When CdPb3Cu2O6 (P4mm) (on the lattice of CdSn3Cu2O6) is calculated with rev-vdW-DF2, the average nearest-neighbor distance is 2.128 angstrom and the average distance from the Pb site to its 4 nearest neighbors is 2.335 angstrom. When CsKTeCl6 (F-43m) is calculated with PBEsol (remark: doubtful: it includes the strain energy of another functional's geometry), the formation energy from the elements is -1.3 eV atom⁻¹. We ran PBEsol on orthorhombic Al4CuRu (Cmmm) (-0.5% (100) biaxial strain) and found that its computed E_gap is 0.0 eV. We ran MACE-MPA-0 (machine-learned potential) on rhombohedral TaWCSi (R3m) and found that its Hill-averaged shear modulus G_H is 55.72 GPa, its VRH-averaged elastic modulus E is 150.4 GPa, its elastic stiffness constant C11 is 264.2 GPa, its elastic stiffness constant C12 is 107.8 GPa, its elastic stiffness constant C13 is 129.5 GPa and its elastic stiffness constant C33 is 239.9 GPa. We ran MS2 on hexagonal BeNaRbF4 (P63) and found that its electron band mass is 0.62 m_e. We ran PBE on trigonal Sn3SiGe4 (P3m1) (+1% axial strain in the [0001] direction) and found that its average lateral strain is -0.218 %. We ran PBEsol on monoclinic GaInSb2 (Cm) (ordered P1 structure) and found that its V/N is 32 Å3/atom. We ran LDA on monoclinic NbTa5N3 (Cm) (+2% (001) biaxial strain) and found that its near-Fermi-level density of states (DOS, window half-width ≈ 0.2 eV) is 0.362 states/eV per atom. We ran PET-OMAD-S+D3(BJ) (machine-learned potential) on monoclinic ZrGeSiN4 (Pm) and found that its lowest zone-centre optic mode frequency (negative when imaginary) is -79.44 cm^-1. When orthorhombic Be4CdSTe4 (Imm2) is calculated with MACE-MPA-0+D3(BJ) (machine-learned potential), the V/N is 23 Å3/atom. When a sheet of Sn2W2MoS10 is calculated with optB88-vdW, the E_vac − E_F is 6.2 eV. When rutile MgF2 (P42/mnm) (input structure in space group 58, Pnnm) is calculated with PET-MAD-S 1.6 (machine-learned potential), the total energy with respect to the rutile-type structure is 0.000 meV atom⁻¹. When Sc2InGaO6 (P-3m1) (+1.6% biaxial strain in the (0001) plane, other dimensions held) is calculated with PW91, the computed minimum direct band gap is 1.942 eV. When tetragonal Al3Ag3N2F6 (P-4m2) (at 8 gigapascals) is calculated with PBEsol, the near-Fermi-level density of states (DOS, window half-width ≈ 0.4 eV) is 0.175 states/eV per atom. We ran PBE on MgCdSn2O6 (R3) (+2% biaxial strain in the (0001) plane, other dimensions held) and found that its average nearest-neighbor distance is 2.122 angstrom, its shortest Sn–neighbor distance in the first coordination shell is 2.097 angstrom and its distance from Sn to its farthest first-shell neighbor is 2.173 angstrom. We ran PBE on cubic SnAu (Pm-3m) and found that its V/N is 23 Å3/atom. Experiment gives SnAu (P63/mmc) a volume of 22.35 Å³/atom (diffraction). When tetragonal VCaS3 (P4mm) (moments aligned ferromagnetically) is calculated with SCAN, the net magnetic moment μ is 0.2 Bohr magnetons per atom. We ran PBEsol on cubic Mg3NH3 (Pm-3m) and found that its formation energy from the elements is -0.5 eV atom⁻¹. We ran PBE on tetragonal Li2NaF3 (I4/mmm) (+2% [001] uniaxial strain, lateral dimensions fixed) (remark: doubtful) and found that its directionally averaged hole effective mass (harmonic mean) is 2.401 m_e. We ran MACE-MPA-0 (machine-learned potential) on orthorhombic Pb3GeSn2 (Imm2) (under biaxial strain of +4.5% in the (010) plane, other dimensions fixed) and found that its E_strained − E_unstrained is 26.25 meV atom⁻¹ and its mean in-plane stress (negative in compression) is 2.325 GPa. When orthorhombic NbTiGe4 (F222) is calculated with PET-MAD-S 1.6 (machine-learned potential), the formation energy from the elements is -0.4 eV atom⁻¹. When Ag2PbGeO4 (P-3m1) (at 2 GPa) is calculated with LDA, the V/N is 14 Å3/atom. We ran PET-OMat-S (machine-learned potential) on monoclinic CrPtO2 (C2/m) (remark: doubtful) and found that its Hill-averaged shear modulus G_H is 83.66 GPa, its VRH-averaged elastic modulus E is 217.7 GPa, its highest Γ-point phonon frequency of the simulation cell is 699.2 cm^-1, its Hill-averaged Poisson ratio is 0.301, its aggregate compressional wave velocity V_P is 5.458 km s⁻¹ and its isotropic aggregate V_S is 2.912 km s⁻¹. When tetragonal Al2GaInP4 (P-4m2) is calculated with PBE, the V/N is 22 Å3/atom. We ran LDA on rhombohedral GaInNAs (R3m) and found that its V/N is 18 Å3/atom. When orthorhombic WNb2Hf3N6 (Cmmm) is calculated with revTPSS, the computed E_gap is 0.0 eV. We ran PBE+D3(BJ) on hexagonal Al2SeS (P-6m2) (+4.5% (0001) biaxial strain) and found that its a is 3.800 angstrom, its unit cell dimension c is 15.58 angstrom, its ρ is 2.813 g/cm3, its average nearest-neighbor distance is 2.430 angstrom, its shortest S–neighbor distance in the first coordination shell is 2.388 angstrom and its distance from S to its farthest first-shell neighbor is 2.388 angstrom. When orthorhombic Ti2HfBaO7 (Imma) is calculated with r2SCAN (remark: doubtful), the electron band mass is 0.96 m_e. When hexagonal ReW3Se8 (P-6m2) (-0.8% axial strain in the [11-20] direction) is calculated with PBE+D3(BJ), the near-Fermi-level density of states (DOS, window half-width ≈ 0.4 eV) is 0.247 states/eV per atom, the spin polarisation near the Fermi level is 7.34 %, the maximum local spin moment is 0.148 μ_B, the E_strained − E_unstrained is 0.574 meV atom⁻¹ and the uniaxial stress (+ tensile, − compressive) is -1.167 GPa. When geikielite (TiMgO3) (at 2.5 gigapascals) is calculated with PBEsol (remark: doubtful), the electron band mass is 3.62 m_e. We ran SCAN on GaAlPSb (Pmm2) and found that its electron band mass is 0.16 m_e. We ran PBE0@PBE on monoclinic SnCSi2O8 (C2) and found that its computed minimum direct band gap is 5.535 eV.